{"compound": "orthorhombic AlTaO₄", "space_group": "Cmc2₁, orthorhombic", "system": "using the ScTaO₄ cell parameters", "method": "GGA-PBE", "computed E_g (direct) [eV]": 3.549}
{"compound": "tetragonal Ca₂In₃As₃", "space_group": "P4mm, tetragonal", "system": "uniaxial strain ε = +0.5% along [110]", "method": "SevenNet-l3i5 (machine-learned potential)", "average volume per atom [Å3/atom]": 25.9}
{"compound": "orthorhombic YIn₂N₃", "space_group": "Immm, orthorhombic", "method": "HSE06@PBE", "computed band-gap energy [eV]": 1.14}
{"compound": "CoNiB2", "space_group": "P21/m", "system": "-2.4% uniaxial strain along [001]", "method": "GGA-PBE", "remark": "doubtful: the average over energy may be far from the value at the Fermi level itself, and can even change the other way", "electronic DOS in a window of about ±0.2 eV centered on the Fermi energy [states/eV per atom]": 0.456}
{"compound": "TiWO5", "space_group": "Pmn21", "system": "-1% uniaxial strain along [010]", "method": "GGA-PBE", "computed band-gap energy [eV]": 1.06}
{"compound": "MoS2", "system": "sheet, -1.6% uniaxial strain in its plane, at right angles to a shortest lattice vector", "method": "GGA-PBEsol", "valence band maximum below the vacuum level [eV]": 5.91}
{"compound": "hexagonal-diamond Ge", "method": "PET-OMAD-S (machine-learned potential)", "remark": "without LO-TO splitting", "ω_max(Γ) [cm-1]": 285, "experiment": "highest zone-centre phonon 299 cm⁻¹ (4-layer polytype, powder, Raman)"}
{"compound": "CdI2-type HfSe₂", "method": "PBE+D3(BJ)", "lattice constant a [Å]": 3.717, "unit cell dimension c [Å]": 6.087, "density [g/cc]": 7.669, "average nearest-neighbor distance [Å]": 2.669, "experiment": "a = 3.75 Å (hexagonal), density 7.46 g/cm³"}
{"compound": "Ag4AuCuSn2", "space_group": "Amm2", "method": "r2SCAN meta-GGA", "average volume per atom [Å3/atom]": 18.2}
{"compound": "ZrTiS4", "space_group": "P-4m2", "system": "at 6 GPa", "method": "GGA-PBEsol", "remark": "doubtful: the gap is so narrow that the bands may be crossed or inverted", "computed band-gap energy [eV]": 0.02}
{"compound": "monoclinic ordered InP₀.₈₇₅As₀.₁₂₅", "space_group": "Cm, monoclinic", "method": "r2SCAN meta-GGA", "m_e* [m_0]": 0.07}
{"compound": "cubic PdSe₂", "system": "uniaxial strain ε = +1.2% along [001]", "method": "rev-vdW-DF2", "average volume per atom [Å3/atom]": 20.2, "experiment": "unstrained PdSe2 (Pbca): volume 21.20 Å³/atom (diffraction)"}
{"compound": "Li2CoMnF7", "space_group": "C2/m", "method": "PBE+U", "E_f [eV per atom]": -2.74}
{"compound": "MgGeN2", "space_group": "P3m1", "system": "+4.5% shear strain between [1-100] and [0001]", "method": "r2SCAN meta-GGA", "computed band-gap energy [eV]": 0.62, "experiment": "MgGeN2 (Pna21): band gap 4.28 eV (film, optical transmittance)"}
{"compound": "R8 Si", "space_group": "R-3", "method": "SCC-DFTB (tight binding)", "bulk modulus B_0 [GPa]": 100, "experiment": "bulk modulus 108 GPa (Si-XII (r8), pressure derivative fixed at 5, compression)"}
{"compound": "Ba4ZrTiSn2O12", "space_group": "I4/mmm", "system": "+2% biaxial strain in the (100) plane", "method": "GGA-PBEsol", "m_e* [m_0]": 0.29}
{"compound": "cubic double perovskite Ba₂FeMoO₆", "system": "uniaxial strain ε = +1.5% along [111]", "method": "LDA+U", "electronic DOS in a window of about ±0.2 eV centered on the Fermi energy [states/eV per atom]": 0.177, "near-E_F spin polarization [%]": -98.65, "largest atomic spin magnetic moment [μ_B]": 3.961, "experiment": "unstrained Ba2FeMoO6 (Fm-3m): ordered moment 4.1 μB (for Fe, 10 K, neutron powder diffraction)"}
{"compound": "rhombohedral Na₂HCl", "space_group": "R3̄m, rhombohedral", "method": "PET-OMat-S+D3(BJ) (machine-learned potential)", "average volume per atom [Å3/atom]": 17.8}
{"compound": "monoclinic TaPtS₄", "space_group": "P2/m, monoclinic", "method": "PET-OMat-S (machine-learned potential)", "remark": "doubtful: it includes the strain energy of another functional's geometry", "E_f [eV per atom]": -0.57}
{"compound": "tetragonal NaGaTe₂", "space_group": "I4/mcm, tetragonal", "system": "under an applied pressure of 1 GPa", "method": "SevenNet-0 (machine-learned potential)", "average volume per atom [Å3/atom]": 28.3}
{"compound": "gaspéite (NiCO₃)", "system": "biaxial ε_∥ = +1%, (0001) plane", "method": "SevenNet-0 (machine-learned potential)", "average volume per atom [Å3/atom]": 9.3, "experiment": "unstrained NiCO3 (R-3c): volume 9.05 Å³/atom (diffraction)"}
{"compound": "monoclinic TaW₆", "space_group": "C2/m, monoclinic", "method": "AM05", "remark": "doubtful: the k-mesh, or the interpolation on it, may be too coarse", "electronic DOS in a window of about ±0.2 eV centered on the Fermi energy [states/eV per atom]": 0.391}
{"compound": "orthorhombic Ge₃Si₂C", "space_group": "Imm2, orthorhombic", "system": "uniaxial strain ε = +3% along [001]", "method": "SevenNet-0 (machine-learned potential)", "remark": "doubtful: it relaxed to a cell whose proportions differ from the given one's by over 8%", "average volume per atom [Å3/atom]": 17.8}
{"compound": "Sb₂Se₂Te", "system": "two-dimensional crystal", "method": "r2SCAN meta-GGA", "remark": "doubtful", "valence band maximum below the vacuum level [eV]": 5.68}
{"compound": "hexagonal PbS", "space_group": "P6₃mc, hexagonal", "method": "r²SCAN+rVV10", "average volume per atom [Å3/atom]": 27.0, "experiment": "PbS (Fm-3m): volume 25.91 Å³/atom (150 K, diffraction)"}
{"compound": "monoclinic SnGeSi₁₀", "space_group": "Cm, monoclinic", "system": "biaxial ε_∥ = -1.2%, (010) plane", "method": "GGA-PBE", "orientationally averaged effective hole mass (harmonic average) [m_0]": 0.216, "energy difference ΔE with respect to the unstrained lattice [meV per atom]": 3.863, "average in-plane stress (tensile positive) [GPa]": -2.294}
{"compound": "orthorhombic TaW", "space_group": "Cmmm, orthorhombic", "system": "uniaxial strain ε = -0.75% along [001]", "method": "GGA-PBE", "average volume per atom [Å3/atom]": 17.0}
{"compound": "tetragonal FePd₃Ni₃Al", "space_group": "P4̄m2, tetragonal", "method": "PET-OMat-S (machine-learned potential)", "lowest q = 0 optical phonon frequency ν_opt (minus sign if imaginary) [cm-1]": 103.1}
{"compound": "CrOI", "system": "two-dimensional crystal", "method": "r2SCAN meta-GGA", "remark": "not the ground state", "computed band-gap energy [eV]": 0.90}
{"compound": "HfTiCN", "space_group": "P3m1", "method": "PET-MAD-S 1.6 (machine-learned potential)", "VRH shear modulus G [GPa]": 140.7, "isotropic Young's modulus in the Voigt–Reuss–Hill (VRH) scheme [GPa]": 351.8, "elastic tensor component C11 [GPa]": 465.7, "elastic tensor component C12 [GPa]": 130.7, "elastic tensor component C13 [GPa]": 102.8, "elastic tensor component C33 [GPa]": 508.9}
{"compound": "gamma-MgH₂", "system": "biaxial ε_∥ = -2%, (001) plane", "method": "HSE06 hybrid DFT", "computed E_g (direct) [eV]": 4.998}
{"compound": "monoclinic ZrVSe₄", "space_group": "Pc, monoclinic", "system": "biaxial ε_∥ = -0.8%, (001) plane", "method": "DFT-LDA", "average volume per atom [Å3/atom]": 20.6}